crystal & symmetry & theory & volume per atom [Å^3/atom] & lab value \\
\hline
BiRhSn$_{11}$Ge$_{3}$O$_{32}$ & No. 42 & HSE06 & 11.5 & - \\
In$_{2}$Se$_{3}$ & No. 160 & rev-vdW-DF2 & 27.6 & volume 27.25 Å³/atom (diffraction) \\
CsLa$_{3}$Ir$_{3}$Si$_{10}$ & No. 63 & r2SCAN & 22.1 & - \\
Ac$_{2}$Pd$_{6}$Si & No. 225 & r2SCAN & 19.8 & - \\
YTiO2N & P212121 & r2SCAN & 11.4 & - \\
Cr$_{3}$Mn$_{10}$Si$_{5}$ & No. 107 & r2SCAN & 12.8 & - \\
Hf2Zr7N10 & R-3m & r2SCAN & 12.1 & - \\
HfZr$_{3}$C$_{4}$ & No. 166 & r2SCAN & 12.9 & - \\
Y$_{23}$Ir$_{20}$ & No. 164 & r2SCAN & 21.1 & - \\
Ru₂Co₂Y₂CaSrSi₄ & P222₁ & r2SCAN & 20.3 & - \\
Ti$_{2}$CuZnGe$_{2}$ & No. 31 & r2SCAN & 14.8 & - \\
MgScReN$_{4}$ & No. 146 & r2SCAN & 15.2 & - \\